DFT results

The (100) surface of ZrO2 (Pca21) (10.5 Å film) was studied in HSE06@PBE, where its VBM depth below vacuum equals 8.54 eV. Within PBE+D3(BJ), a two-dimensional crystal of WSeTe (P63mc, hexagonal) (1L) is found to have a mean NN distance of 2.606 Å, a vertical distance between the top and bottom atoms of 3.513 Å and an a-axis lattice constant of 3.396 Å. Within PET-MAD-S 1.6 (machine-learned potential), cesium dichloroiodide (11-20) (R-3m, rhombohedral) (9.0 Å thin film) is found to have a surface energy γ of 0.09 J m-2. A sheet of W2S3Se (Cm) (2 layers) was studied in PBE+D3(BJ) (remark: doubtful), where its VBM depth below vacuum equals 4.76 eV. A substitutional Al impurity at the Ni site in rock-salt nickel oxide (25% Al doping) was studied in LDA (remark: not the ground state; doubtful), where its net spin magnetic moment per cell equals 0.000 Bohr magnetons and its max. atomic spin moment m_s equals 0.000 Bohr magnetons. Within GGA-PBEsol, GaInO3 (R3c) is found to have a volume per atom of 11.0 Å³ per atom. As measured, GaInO3 (P63/mmc) has a volume of 11.42 Å³/atom (diffraction). theta-alumina (100) (17.2 Å thin film) was studied in rigid-ion Morse (force field), where its surface energy γ equals 1.73 J m-2. Experiment gives Al2O3 (phase not stated) a mean surface energy of 0.905 J/m² (face). Within PET-OMAD-S (machine-learned potential), MoZrN2 (P-6m2, hexagonal) is found to have an E_form of -1.13 eV atom⁻¹.